formula, space group, system, functional, remark, result, measured
tetragonal Fe (elemental iron), I4/mmm, -1.5% biaxial strain in the (001) plane, MACE-MPA-0 (machine-learned potential), -, V/N 10 A^3/atom, "unstrained Fe (Im-3m): volume 11.77 Å³/atom (300 K, diffraction)"
monoclinic Ni3IrSi4, Pm, -, DFT (LDA), -, average DOS within approximately ±0.2 eV of the Fermi level 0.268 states/eV per atom, -
rhombohedral TiCdSb2, R3m, -, r²SCAN+rVV10, doubtful: it includes the strain energy of another functional's geometry, formation enthalpy 0.1 eV atom⁻¹, -
orthorhombic AlB3N4, Pmm2, -, DFT (LDA), doubtful: it includes the strain energy of another functional's geometry, formation enthalpy -1.2 eV atom⁻¹, -
tetragonal TaTi2KO6, P4mm, -, RPBE, not the ground state, formation enthalpy -2.4 eV atom⁻¹, -
ScAlO3, R32, -, DFT-r2SCAN, -, electron effective mass 1.94 m_e, -
orthorhombic TiSiO4 (titanium orthosilicate), Cmmm, +0.75% biaxial strain in the (001) plane, DFT-PBEsol, -, longest O–neighbour distance in the first coordination sphere 2.012 Å; strain perpendicular to the (001) plane -0.419 %, -
monoclinic Ti6CN5, C2/m, -, DFT-r2SCAN, -, average DOS within approximately ±0.4 eV of the Fermi level 0.348 states/eV per atom, -
ZrHfSi2, Pmmm, on the lattice of ZrTiSi2, DFT-PBE, -, average DOS within approximately ±0.2 eV of the Fermi level 0.386 states/eV per atom; avg. Fermi velocity vF 5.439 10⁵ m/s, -
orthorhombic VCoLi2F7, Imma, -, DFT-r2SCAN, -, maximum local spin moment 2.760 μ_B, -
Hf2ZrV, Imm2, +1% biaxial strain in the (001) plane, DFT-PBE, -, V/N 21 A^3/atom, -
Fe3Al, Fm-3m, at 5 GPa, DFT (LDA), -, magnetic moment per atom 1.4 μ_B/atom, Fe3Al (Fm-3m) at ambient pressure: saturation moment per atom 1.3 μB
Sn2SSe, -, sheet, DFT-PBEsol, -, mean distance to the closest neighbouring atom 2.626 Å; height difference Δz between the highest and lowest atoms 2.760 Å; a 4.126 Å; cell parameter along the b axis 4.224 Å; average nearest-neighbor distance at the 3-coordinate Sn site 2.752 Å, -
B2 MgLi, Pm-3m, -, revPBE, -, V/N 21 A^3/atom, -
orthorhombic CrSb (chromium monoantimonide), Pnma, at 10 GPa, DFT-PBEsol, -, D_calc 8.268 g/cm³; mean distance to the closest neighbouring atom 2.564 Å; shortest Cr nearest-neighbor distance 2.564 Å, CrSb (P63/mmc) at ambient pressure: density 7.11 g/cm³
CaWO3, Pm-3m, -, DFT-PBEsol, without LO-TO splitting, highest phonon wavenumber at q = 0 (without LO–TO splitting) 717 cm^-1, -
monoclinic AlGaYN3, Cm, -1.5% uniaxial strain along [100], DFT-PBE, -, longest Ga–neighbour distance in the first coordination sphere 2.011 Å; strain averaged over the two transverse directions 0.524 %, -
monoclinic PdPt2IrSi4, Pm, -0.5% uniaxial strain along [010], DFT-PBEsol, -, longest Pd–neighbour distance in the first coordination sphere 2.911 Å; strain averaged over the two transverse directions 0.188 %, -
Pd4GeSi, P-6m2, at 6 GPa, DFT-PBEsol, -, average DOS within approximately ±0.2 eV of the Fermi level 0.490 states/eV per atom, -
Si2GeSn, Pm, +1.5% biaxial strain in the (010) plane, DFT-r2SCAN, without LO-TO splitting, highest phonon wavenumber at q = 0 (without LO–TO splitting) 443 cm^-1, -
trigonal Ge7C, P3m1, -, PET-OMAD-S (machine-learned potential), -, Hill shear modulus 42.84 GPa; Hill Young's modulus EH 108.0 GPa; single-crystal elastic constant C11 127.7 GPa; single-crystal elastic constant C12 49.34 GPa; single-crystal elastic constant C13 39.99 GPa; single-crystal elastic constant C33 166.9 GPa, -
trigonal In6P3As2Sb, P3m1, "-1.5% biaxial strain in the (0001) plane, other dimensions held", DFT-PBEsol, -, mean distance to the closest neighbouring atom 2.565 Å; minimum distance from P to its nearest neighbors 2.516 Å; longest P–neighbour distance in the first coordination sphere 2.562 Å, -
monoclinic Zn2SeTe, P2, -, SevenNet-l3i5 (machine-learned potential), -, V/N 24 A^3/atom, -
orthorhombic Mo3WTe8, Imm2, +1.5% uniaxial strain along [001], rVV10, -, V/N 27 A^3/atom, -
orthorhombic SrZrO3 (strontium zirconium trioxide), Imma, -2.4% biaxial strain in the (001) plane, HSE06@PBE, -, calculated E_gap 5.4 eV, -
NbTiSi2, P-6m2, -, PET-MAD-S 1.6 (machine-learned potential), -, formation enthalpy -0.4 eV atom⁻¹, -
1T-stannic selenide, P-3m1, -, MACE-MPA-0+D3(BJ) (machine-learned potential), -, single-crystal elastic constant C44 7.73 GPa; Poisson's ratio νH in the Hill approximation 0.254, -
orthorhombic Sn3TiO8, Immm, -1.5% uniaxial strain along [100], PET-MAD-S 1.6 (machine-learned potential), -, lowest optical phonon frequency at Γ (imaginary shown as negative) 98.27 cm^-1, -
tetragonal TiGe2 (titanium digermanide), I4/mmm, -, DFT-PBEsol, -, average DOS within approximately ±0.2 eV of the Fermi level 0.916 states/eV per atom; avg. Fermi velocity vF 4.248 10⁵ m/s, -
tetragonal SnZr2Pb3O9, P4mm, -, DFT-PBEsol, -, V/N 14 A^3/atom, -
orthorhombic AgLi2Cl3, Immm, -, DFT-PBEsol, -, lowest optical phonon frequency at Γ (imaginary shown as negative) 44.77 cm^-1; average ε∞ 3.745; directionally averaged long-wavelength refractive index 1.935, -
antiperovskite Mn3GaC, Pm-3m, no spin, DFT-PBEsol, -, average DOS within approximately ±0.4 eV of the Fermi level 1.525 states/eV per atom; energy relative to the FM-initialized state 136.3 meV per Mn atom, -